DFT results

crystal & space group & case & experimental value & theory & remark & result \\
\hline
matlockite-type BaBrF & - & - & bulk modulus 42.5 GPa (Brillouin scattering and ultrasonic) & r2SCAN & - & bulk elastic modulus 41 GPa \\
cadmium zinc tin selenide (Cd$_{12}$Zn$_3$SnSe$_{16}$) & #217 & - & - & HSEsol & - & atomic volume 27 Å3/atom \\
aluminum tin oxide (Al$_2$SnO$_5$) & #63 & - & - & r2SCAN & - & ion-clamped dielectric constant 3.25; lowest Γ-point optical vibrational wavenumber 125 cm-1; ω$_{max}$(Γ) with LO–TO splitting 917 cm-1 \\
cubic BaPbO$_3$ & #221 & - & - & r2SCAN+rVV10 & - & total magnetic moment per atom 0.0 Bohr magnetons per atom \\
Be4Te3Se & P-4m2 & (114) surface & - & r2SCAN+rVV10 & - & surface energy σ 0.6 J/m² \\
bismuth titanium oxide (BiTi$_8$O$_7$) & #65 & - & - & r2SCAN & - & rigidity modulus 91 GPa; modulus of elasticity 231 GPa \\
La3Ni2Ga2 & Pbcm & (210) surface, no spin & - & r2SCAN & - & work function φ 2.9 eV \\
orthorhombic CaTiO3 & Pnma & - & density 4 g/cm³ & r2SCAN+U & - & density 4.04 g/cm³; signed distance to the hull of all other phases (positive above) -31 meV atom⁻¹ \\
BaIrGa$_3$ intermetallic & #74 & - & - & r2SCAN+rVV10 & - & formation energy -0.6 eV per atom \\
praseodymium niobium oxide (Pr$_3$NbO$_7$) & #63 & - & - & r2SCAN & - & bulk elastic modulus 136 GPa \\
lithium aluminum vanadium oxide (Li$_3$Al$_2$VO$_6$) & #12 & - & - & r2SCAN & - & maximum local magnetic moment 1.52 μ_B; net magnetization 0.00 T; energy change from FM to the most stable non-FM ordering -3 meV per magnetic atom \\
V$_2$SiO$_4$ & #227 & - & - & HSE06 & - & calculated band gap 3.1 eV \\
Ag$_2$InBSe$_4$ (110) & #82 & - & - & r2SCAN+rVV10 & - & surface energy σ 0.4 J/m² \\
Nb5Ga4 & P63/mcm & (10-12) surface & - & r2SCAN & - & surface energy σ 2.2 J/m² \\
MoSb$_2$Se & #14 & - & - & r2SCAN+rVV10 & - & bulk elastic modulus 53 GPa \\
MgIn2O4 & Imma & - & - & derived from HSE06, and from the study of doping limits (r2SCAN, against HSE06's band edges) & - & doping-limit window width 1.63 eV \\
LiPr3Rh3 & Cmcm & - & - & r2SCAN & - & formation energy -0.6 eV per atom \\
Sb$_4$Te$_3$Se$_3$ & #8 & - & Sb2Se1.5Te1.5 (alloy): optical gap 0.09 eV (optical properties) & HSE06 & - & calculated band gap 0.3 eV \\
Ti$_3$Tc$_2$Al intermetallic & #164 & - & - & r2SCAN & - & bulk elastic modulus 182 GPa \\
silver magnesium gallium sulfide (AgMg$_2$GaS$_4$) & #31 & (210)-oriented surface & - & r2SCAN & on (210), next to Mg and S & ΔE‡_diss from H$_2$(g) (r²SCAN) 0.715 eV; r2SCAN H$_2$* dissociation barrier 0.89 eV; energy of the H$_2$ dissociation transition state with the r2SCAN functional 0.71 eV; r2SCAN dissociative adsorption energy of H$_2$ (adjacent fragments) 0.60 eV \\
Al4SiO8 & C2/m & - & Al4SiO8 (mullite, Pbam): bulk modulus 167.5 GPa (single crystal, 298 K, derived from single-crystal elastic constants, resonant ultrasound spectroscopy) & r2SCAN & - & bulk elastic modulus 204 GPa \\
LaPdZn$_{11}$ intermetallic & #12 & - & - & r2SCAN & - & atomic volume 16 Å3/atom \\
C14 Mo$_2$Co$_3$Si & - & - & - & PBEsol & - & total magnetic moment per atom 0.0 Bohr magnetons per atom \\
Ba4AuSn11O16 & P1 & (01-1) surface & - & r2SCAN & - & surface energy σ 0.4 J/m² \\
lithium gallium fluoride (Li$_3$GaF$_6$) & #146 & - & - & r2SCAN+rVV10 & - & formation energy -3.1 eV per atom \\
NbMo4Si3 & I4/mcm & (112) surface & - & r2SCAN & - & work function φ 4.0 eV \\
In$_{18}$Mo$_2$O$_{30}$(SO$_6$) & #147 & - & - & HSE06 & - & total magnetic moment per atom 0.0 Bohr magnetons per atom \\
LaGeS$_3$ (100) & #14 & - & - & r2SCAN+rVV10 & - & surface energy σ 0.6 J/m² \\
Sr2FeUO6 & P21/c & - & - & r2SCAN+U & - & formation energy -3.1 eV per atom \\
ThWSi2 & Pnma & (001) surface & - & LDA & - & work function φ 4.1 eV \\
bismuth gold oxide (BiAuO$_2$) & #15 & - & - & r2SCAN & - & calculated band gap 1.4 eV \\
titanium tantalum nitride (TiTaN) & #156 & - & - & r2SCAN+rVV10 & - & total magnetic moment per atom 0.0 Bohr magnetons per atom \\